{"formula": "wurtzite CdTe", "xc": "GW (G0W0@PBE)", "calculated minimum direct energy gap [eV]": 1.580, "measured": "CdTe (P63mc): band gap = 1.47 eV (film, UV-Vis absorption)"}
{"formula": "tetragonal ZrOS", "sg": "P4/nmm, no. 129", "xc": "HSE06@PBE", "calculated minimum direct energy gap [eV]": 1.880}
{"formula": "orthorhombic GaYBa₂S₅", "sg": "Cmc2₁, no. 36", "case": "biaxially strained by -0.5% in the (010) plane", "xc": "hybrid DFT (HSE06)", "calculated minimum direct energy gap [eV]": 2.750}
{"formula": "ScInO3", "sg": "R32", "xc": "mBJ", "calculated minimum direct energy gap [eV]": 5.053}
{"formula": "hexagonal PbTe", "sg": "P6₃/mmc, no. 194", "xc": "GW (G0W0@PBE)", "remark": "doubtful: the step to a band edge, which was taken from another method's bands, may not hold here", "calculated minimum direct energy gap [eV]": 0.413, "measured": "PbTe (rocksalt, Fm-3m): smallest direct gap = 0.32 eV (300 K, direct)"}
{"formula": "Ta2O5", "sg": "Pmm2", "case": "+1% biaxial strain in the (001) plane", "xc": "DFT-PBEsol", "calculated minimum direct energy gap [eV]": 2.453, "measured": "unstrained Ta2O5 (Amm2): band gap = 4.0 eV (powder, diffuse reflectance)"}
{"formula": "HfSe₂", "case": "2D sheet", "xc": "BLYP", "calculated minimum direct energy gap [eV]": 1.274}
{"formula": "CaPbZrHfO6", "sg": "I-4", "case": "on the lattice of SrPbZrHfO6", "xc": "HSE06@PBE", "calculated minimum direct energy gap [eV]": 4.771}